| Crystal | Space group | Case | Method | Remark | Result | experiment |
|---|---|---|---|---|---|---|
| ordered Mg0.5Zn1.5LaAl2 | P-4m2 | neutral native Zn interstitial, 30-atom cell, from the pure elements | PBEsol | - | ΔEf 1.44 eV | - |
| WIr2Ga | P4/mmm | (110) surface plane, 8.0 Å film | HSEsol+SOC | - | density of states N(E) averaged over approximately EF ± 0.2 eV 0.460 states/eV per atom | - |
| Y3Ni2Zn | P4/mmm | - | HSE06 | doubtful: it includes the strain energy of another functional's geometry | formation energy -0.37 eV atom⁻¹ | - |
| W5Mo3 | R32 | neutral N interstitial, 32-atom cell, W-rich | r2SCAN | - | ΔEf 0.36 eV | - |
| AlB2 | P6/mmm | O dopant on a B site, 1 in 36 | r2SCAN | - | density of states N(E) averaged over approximately EF ± 0.4 eV 0.106 states/eV per atom | - |
| AgMnSnSe4 | Imma | neutral native Sn interstitial, 28-atom cell, from the pure elements | HSE06 | doubtful: it includes the strain energy of another functional's geometry | ΔEf -0.74 eV | - |
| W2PdPt5 | C222 | - | r2SCAN | - | formation energy -0.22 eV atom⁻¹ | - |
| La2Pd4P3 | I-4m2 | (100) surface plane, 6.2 Å film | PBEsol | - | electron work function 3.98 eV | - |
| WC-type ZrTe | - | - | r2SCAN | - | lattice parameter along the a axis 3.806 Å; length of lattice vector c 3.868 Å | a = 3.76, c = 3.86 Å (powder) |
| La2Ag3CuAl4 | P-4m2 | Ga dopant on an Al site (site 2 of 3), 12.5% Ga | MVS | - | density of states N(E) averaged over approximately EF ± 0.4 eV 0.540 states/eV per atom | - |
| Rh2CoAl | P3m1 | - | PBEsol | - | lowest zone-center optical phonon frequency (negative if imaginary) 109.4 1/cm | - |
| TaTi5O12 | C2/m | neutral Ti-site vacancy (site 3 of 3), 36-atom cell | HISS | doubtful: the run may have ended in a false, metastable or unconverged electronic or spin state | density of states N(E) averaged over approximately EF ± 0.4 eV 0.243 states/eV per atom | - |
| HfTaNb2S8 | C2/m | ultrathin sheet, 1 layer | PET-OMat-S (machine-learned potential) | doubtful: it includes the strain energy of another functional's geometry | formation energy -1.14 eV atom⁻¹ | - |
| Sc2GeSe4 | R3m | As dopant on a Se site (site 1 of 4), 1 in 16 | r2SCAN+rVV10 | - | computed energy gap between occupied and unoccupied states 0.000 eV | - |
| rhombohedral Sb2Te3 | - | - | HSE06+D3 | - | lattice parameter along the a axis 4.257 Å; length of lattice vector c 30.90 Å | a = 4.262, c = 30.45 Å (tetradymite structure) |
| Fe2Ir5Ni2 | C2/m | (100) surface plane, 10.5 Å film | HSE06 | not the ground state | net magnetic moment μ 1.28 μ_B/atom | - |
| MgScZr2 | Pmm2 | (110) surface plane, 5.1 Å film | TM | - | density of states N(E) averaged over approximately EF ± 0.2 eV 1.256 states/eV per atom | - |
| BaRh2Ge2 | I4/mmm | (101) surface plane, 3.9 Å film | BEEF-vdW | doubtful | density of states N(E) averaged over approximately EF ± 0.2 eV 0.657 states/eV per atom | - |
| RuBiPb | Fdd2 | - | r2SCAN | - | Debye temperature from elastic constants 202.8 K | - |
| In2S3 | - | Br dopant on a S site (site 3 of 3) in a sheet, 1 in 12 | HSE12 | doubtful | electron work function 4.19 eV | - |
| MgHgS2 | I-42d | Br substituting for S, 1 in 16 | r2SCAN | - | substitution energy E_sub 0.59 eV | - |
| ordered Mg0.5Zn0.5MoN2 | P-3m1 | O dopant on a N site (next to 3 Mg and 3 Mo), 1 in 16 | HSE06 | - | substitution energy E_sub -0.72 eV | - |
| Y2ScAlO6 | R-3 | (11-20) surface, 5.5 Å film | r2SCAN | - | electron affinity χ 2.13 eV | - |
| ordered CdS0.2Se0.8 | I-4m2 | (100) surface plane, 4.3 Å film | r2SCAN | - | electron affinity χ 3.71 eV | - |